Calculated properties

When the (110) surface of PdP3 [Im-3] (ending in 2 P over 2 Pd) is calculated with r2SCAN, the work function is 4.94 eV.

We ran r2SCAN on the (101) surface of MgCo2B2 [I4/mmm] (ending in Co over B) and found that its work function is 4.32 eV.

When the (10-11) surface of Y2Co7 [R-3m] (ending in Co over Y) is calculated with r2SCAN, the work function is 3.61 eV.

We ran r2SCAN on a W3CoB3(001) slab [Cmcm] (top layer WB, then WB and WB) and found that its work function is 4.44 eV.

We ran r2SCAN on the (111) surface of B2 ZrCo [Pm-3m] (ending in half a plane of Zr over Co) and found that its work function is 3.16 eV.

We ran r2SCAN on the (110) surface of Fe2Al3Si [Fd-3m] (ending in half a plane of Fe over 2 Al) and found that its work function is 4.36 eV.

When a Pd5As(001) slab [C2/m] (top layer 2 Pd, then Pd) is calculated with r2SCAN, the work function is 4.48 eV.

When a MnSnSb(001) slab [Fmmm] (top layer 2 Sn, then Sb) is calculated with r2SCAN, the work function is 4.16 eV.

We ran r2SCAN on a type-I clathrate Ba4Cu3Ge20(111) slab (top layer Ge, then Ba and 3 Ge) and found that its work function is 3.80 eV.

We ran r2SCAN on the (0001) surface of Nb10Si6C [P-31m] (ending in half a plane of Nb over Nb3Si3) and found that its work function is 3.44 eV.

We ran r2SCAN on a La3Ni4P4O2(001) slab [I4/mmm] (top layer a half layer of P, then La) and found that its work function is 5.15 eV.

We ran r2SCAN+rVV10 on a Ba5Bi3O(001) slab [I4/mcm] (top layer 0.5 Ba (out of 2 Ba), then BaBi2) and found that its work function is 1.92 eV.

We ran r2SCAN on a molybdenum dinitride(0001) slab [P-6m2] (top layer N, then Mo) and found that its work function is 6.74 eV.

When FeSn (hexagonal kagome (alternating Fe3Sn and Sn2 layers), P6/mmm) is measured, the work function is 4.1 eV (film, (0001) face, secondary electron cut-off photoemission). We ran r2SCAN on a kagome iron monostannide(10-10) slab [P6/mmm] (top layer Sn, then 2 Fe) and found that its work function is 4.22 eV.

Measurements on Y5Si3 (P63/mcm) find a work function of 3.5 eV. We ran r2SCAN on an Y5Si3(0001) slab [P63/mcm] (top layer 2 Y, then Y3Si3) and found that its work function is 2.33 eV.

When an YNiAl4Ge2(0001) slab [R-3m] (top layer Al, then Ni) is calculated with r2SCAN, the work function is 4.66 eV.

We ran r2SCAN on a Sc2AsSe(10-11) slab [R-3m] (top layer Se, then Sc) and found that its work function is 4.55 eV.

We ran r2SCAN on an Au2InGa2(10-10) slab [P63/mmc] (top layer a half layer of In, then AuGa) and found that its work function is 4.13 eV.

We ran r2SCAN on the (001) surface of Sc2Cr3Si4 [P41212] (ending in half a plane of Cr over Sc) and found that its work function is 3.76 eV.

When a Mg2Ni3Rh(10-11) slab [R-3m] (top layer Ni, then Mg) is calculated with r2SCAN, the work function is 3.60 eV.

When a Sr2Pd3P3(100) slab [Immm] (top layer Sr2Pd3P3, then Sr2Pd3P3) is calculated with r2SCAN, the work function is 3.58 eV.

When a D024 TiPd3(10-10) slab [P63/mmc] (top layer 2 Pd, then Ti2Pd2) is calculated with r2SCAN, the work function is 4.82 eV.

In experiments on Cu3N (Pm-3m), the work function is 5.06 eV. We ran r2SCAN on the (210) surface of Cu3N [Pm-3m] (ending in Cu over Cu2N) and found that its work function is 4.87 eV.

When a Ti4CrSi3(211) slab [I4/mcm] (top layer Ti, then 2 Ti) is calculated with r2SCAN, the work function is 3.51 eV.